First-principles data

Q: What does SevenNet-l3i5 (machine-learned potential) give for Ca$_{4}$Zr$_{4}$S$_{7}$O$_{5}$ (P1)?
A: The ΔH$_{f}$ is -2.27 eV atom⁻¹.

Task: estimate the HSE06@PBE result for the (0001) face of beta-Ge$_{3}$N$_{4}$ (P6$_{3}$/m) (7.8 Å slab).
Answer: theoretical VBM–CBM gap 1.85 eV

Q: What does PBE+D3(BJ) give for neutral antisite S on the Te sublattice (9-fold site) in PtPdTe$_{2}$S$_{2}$ (Pm) (24-atom simulation cell)?
A: The density of states within about 0.4 eV of the Fermi energy is 0.337 states/eV per atom.

Q: What does DFT (PBE) give for Ge substituting for Al in ScAlAs2 (R-3m) (1 in 7)?
A: The unit cell dimension a is 3.816 angstrom, the lattice parameter c is 18.97 angstrom, the average of the 6 shortest interatomic distances from the doping site is 2.746 angstrom and the relative change in mean atomic volume is 1.251 %.

Task: estimate the DFT (LDA) result for zinc-blende TaC.
Answer: V/N 13.5 A^3/atom
In the lab, TaC (Fm-3m) shows a volume of 11.04 Å³/atom (diffraction).

Q: What does PBE0@PBE give for neutral antisite Cs on the Rb sublattice in CsRb$_{3}$H$_{4}$ (Pm$\bar{3}$m) (32-atom simulation cell)?
A: The theoretical width of the largest electronic gap close to E$_{F}$ is 3.980 eV and the theoretical gap between the highest occupied and lowest unoccupied levels is 3.980 eV.

Q: What does DFT (PBEsol) give for NiFe (R$\bar{3}$m)?
A: The density of states within about 0.2 eV of the Fermi energy is 0.908 states/eV per atom, the average band velocity magnitude at E$_{F}$ is 3.495 10⁵ m/s, the spin polarization P close to the Fermi level is -46.20 % and the highest spin moment of any atom is 2.399 μ_B.
In the lab, Fe0.5Ni0.5 (alloy, Fm-3m) shows an ordered moment of 2.54 μB (single crystal, for Fe, 300 K, disordered, neutron scattering).

Task: estimate the DFT (PBE) result for LiZn (Cmmm).
Answer: density of states within about 0.4 eV of the Fermi energy 0.308 states/eV per atom, ħω_p (directional average) 7.188 eV and directionally averaged resistivity–mean free path product 9.516 10⁻¹⁶ Ω m²

Q: What does DFT (PBE) give for the (110) face of TiNbRu$_{2}$ (P4/mmm) (4.3 Å slab) (remark: doubtful)?
A: The density of states within about 0.2 eV of the Fermi energy is 0.817 states/eV per atom.

Q: What does PET-OMAD-S (machine-learned potential) give for zinc-blende InN?
A: The maximum phonon frequency at Γ (simulation cell) is 557.2 1/cm.

Task: estimate the DFT (LDA) result for a Fe substitutional on Cr (7-fold site) in Cr$_{5}$Te$_{8}$ (C2/m) (1 out of 10).
Answer: density of states within about 0.4 eV of the Fermi energy 0.570 states/eV per atom, spin polarization P close to the Fermi level 8.30 %, total spin moment per cell 13.37 μ_B and highest spin moment of any atom 2.564 μ_B

Q: What does HSE06@PBE give for the (110) face of SiO$_{2}$ (C222$_{1}$) (4.4 Å slab)?
A: The theoretical lowest direct band-gap energy E$_{dir}$ is 7.472 eV.
Experimentally, bulk SiO2 (P42/mnm) has an optical gap of 8.75 eV (single crystal, 290 K, optical absorption threshold).

Q: What does HSE06@PBE give for the (010) surface of baddeleyite-type NbNO (P21/c) (5.0 Å film)?
A: The electron affinity (EA) is 1.91 eV.

Q: What does DFT (LDA) give for a freestanding sheet of MgZnCl$_{4}$ (C2/m) (2L)?
A: The electron affinity (EA) is 3.84 eV.

Task: estimate the SevenNet-0 (machine-learned potential) result for the (001) face of CuTaS$_{3}$ (Pnma) (5.8 Å slab).
Answer: surface formation energy 0.15 J m-2

Q: What does DFT (LDA) give for CaInAl2As (P3m1)?
A: The density of states within about 0.4 eV of the Fermi energy is 0.368 states/eV per atom.

Task: estimate the SCAN result for CsGaS$_{2}$-mC16 (C2/c) (remark: doubtful).
Answer: electron effective mass m* 0.33 m_0

Q: What does HSE06@PBE give for the (110) surface of LiAlF4 (P-43m) (11.7 Å film)?
A: The theoretical VBM–CBM gap is 8.85 eV.

Task: estimate the HSE06@PBE result for the (10$\bar{1}$0) face of alpha-Li$_{3}$N (9.4 Å slab).
Answer: electron affinity (EA) 1.80 eV

Task: estimate the DFT (PBE) result for Mo substituting for Ta in TaRu2Al (P4/mmm) (1 in 8).
Answer: unit cell dimension a 3.105 angstrom, lattice parameter c 6.110 angstrom, average of the 8 shortest interatomic distances from the doping site 2.700 angstrom and relative change in mean atomic volume -0.557 %

Task: estimate the LDA (VWN) result for a thin (001)-oriented layer of PtAl (slab thickness of about 7 Å).
Answer: density of states within about 0.2 eV of the Fermi energy 0.324 states/eV per atom

Q: What does PBE+D3 give for a neutral S-on-Se antisite in a sheet of In2SeS (36-atom cell) (remark: doubtful)?
A: The ionization potential (IP) is 6.27 eV.

Task: estimate the DFT (PBE) result for AlGaN$_{2}$ (Cm).
Answer: direction-averaged optical dielectric constant 5.188 and directionally averaged long-wavelength refractive index 2.278
In experiments on Al0.5Ga0.5N (alloy, P63mc), the electronic permittivity is 4.4 (film, in the basal plane, infrared ellipsometry).

Q: What does PET-OMAD-S (machine-learned potential) give for MgZn$_{3}$Si$_{4}$N$_{8}$ (P1)?
A: The bulk modulus B$_{0}$ is 193 GPa.

Q: What does PBE+D3(BJ) give for a freestanding sheet of NbW$_{2}$S$_{6}$ (Cm) (2L)?
A: The density of states within about 0.2 eV of the Fermi energy is 0.370 states/eV per atom.

Task: estimate the AM05 result for an Al substitutional on Si in TaSiAs (P4/nmm) (1 out of 8) (remark: doubtful: it includes the strain energy of another functional's geometry).
Answer: substitutional energy 0.67 eV

Task: estimate the DFT (LDA) result for the (100) face of wurtzite-derived MgGeN$_{2}$ (11.0 Å slab).
Answer: ionization potential (IP) 4.93 eV

Q: What does DFT (PBEsol) give for a neutral N-on-C antisite in ZrNb2CN2 (I4/mmm) (30-atom cell)?
A: The density of states within about 0.4 eV of the Fermi energy is 0.411 states/eV per atom.

Task: estimate the DFT (LDA) result for a Sb substitutional on Si (site 4 of 5) in Ge$_{7}$Si$_{5}$ (P3m1) (1 out of 15).
Answer: theoretical gap between the highest occupied and lowest unoccupied levels 0.000 eV

Task: estimate the r2SCAN+rVV10 result for hexagonal ZnS.
Answer: V/N 19.4 A^3/atom
Measurements on it find a volume of 19.81 Å³/atom (diffraction).

Task: estimate the DFT (PBEsol) result for Au3In2Sb (C2/m).
Answer: smallest interatomic separation 2.820 angstrom

Q: What does GFN1-xTB (tight binding) give for diamond cubic Si (Fd$\bar{3}$m)?
A: The arithmetic mean of the Voigt and Reuss shear moduli is 47.08 GPa, the polycrystalline Young's modulus (Hill) is 119.0 GPa, the elastic constant C$_{11}$ is 129.4 GPa, the elastic constant C$_{12}$ is 61.35 GPa, the elastic constant C$_{44}$ is 58.52 GPa and the isotropic Poisson ratio (VRH) is 0.264.
As measured, Si (Fd-3m) has a shear modulus of 66.5 GPa, a Young's modulus of 170 GPa (single crystal, LSI chip), a C11 of 166 GPa (single crystal, 300 K), a C12 of 63.9 GPa (diamond, single crystal, pure), a C44 of 79.6 GPa (cubic, single crystal, 298 K) and a Poisson's ratio of 0.22 (diamond, single crystal).